{"compound": "bismuth niobate (BiNbO4)", "space_group": "I41/amd", "method": "HSE06", "calculated least direct gap [eV]": 4.39, "experimental value": "BiNbO4 (P-1): band gap 3.36 eV (powder, diffuse reflectance)"}
{"compound": "Ge5Te4I2", "space_group": "Cm", "method": "HSE06", "calculated least direct gap [eV]": 1.01}
{"compound": "CuLuSe2", "space_group": "P3m1", "method": "HSE06", "calculated least direct gap [eV]": 2.43, "density [g/cm³]": 7.22, "energy above competing phases [meV/atom]": 5, "experimental value": "CuLuSe2 (trigonal, P-3): density 7.35 g/cm³ (X-ray)"}
{"compound": "lithium metaplumbate (Li2PbO3)", "space_group": "C2/c", "method": "HSE06", "calculated least direct gap [eV]": 2.59, "density [g/cm³]": 7.01, "energy above competing phases [meV/atom]": -18}
{"compound": "K2BeCl4", "space_group": "I-42m", "method": "HSE06", "calculated least direct gap [eV]": 6.99}
{"compound": "B2O3", "space_group": "P32", "method": "r2SCAN", "calculated least direct gap [eV]": 9.15}
{"compound": "Hg3Tl4F4", "space_group": "Pmm2", "method": "HSE06", "calculated least direct gap [eV]": 1.41}
{"compound": "magnesium polonide (MgPo)", "space_group": "F-43m", "method": "HSE06", "calculated least direct gap [eV]": 1.88}
{"compound": "CuTlTe", "space_group": "Pnma", "method": "HSE06", "calculated least direct gap [eV]": 1.34}
{"compound": "TaTmBa2O6", "space_group": "I4/m", "method": "r2SCAN", "remark": "4f levels left out", "calculated least direct gap [eV]": 4.03}
{"compound": "K2PbCr2O8", "space_group": "R-3m", "method": "r2SCAN", "calculated least direct gap [eV]": 2.77}
{"compound": "hexagonal cesium tetrafluoroaluminate", "method": "HSE06", "calculated least direct gap [eV]": 9.22, "density [g/cm³]": 3.97, "energy above competing phases [meV/atom]": -10}